Computed values

formula  space group  method  formation energy [eV per atom]  experiment
MgZnO₂  #33  DFT-HSE06  -2.13  -
breyite (CaSiO3)  P-1  DFT-r2SCAN  -3.26  formation enthalpy -1630 kJ/mol (wollastonite, 298 K, derived from reaction equilibria, phase equilibrium experiments)
Rh₂B  #225  DFT-PBEsol  -0.14  -
bismuth tungstate  #15  DFT-r2SCAN  -1.81  Bi2WO6 (Pca21): formation enthalpy -1441 kJ/mol (oxide-melt solution calorimetry)
Ag₂Mg₅Cd₃I₁₈  #150  r²SCAN+rVV10  -0.91  -
Mg4TiN4  P-1  r²SCANh  -1.19  -
LiSr2InB4O10  P21/c  DFT-r2SCAN  -2.72  -
AgZnGeTe3  P21/c  DFT-r2SCAN  -0.22  -
ThBiSb  #139  r²SCAN+rVV10  -0.82  -
MgBe₂Ti₅CN₆  #160  DFT-r2SCAN  -1.54  -
HgZnBe2Te4  I-4  r²SCAN+rVV10  -0.39  -
orthorhombic germanium selenide  -  r²SCAN+rVV10  -0.21  formation enthalpy -50.3 kJ/mol (298.15 K, fluorine combustion calorimetry)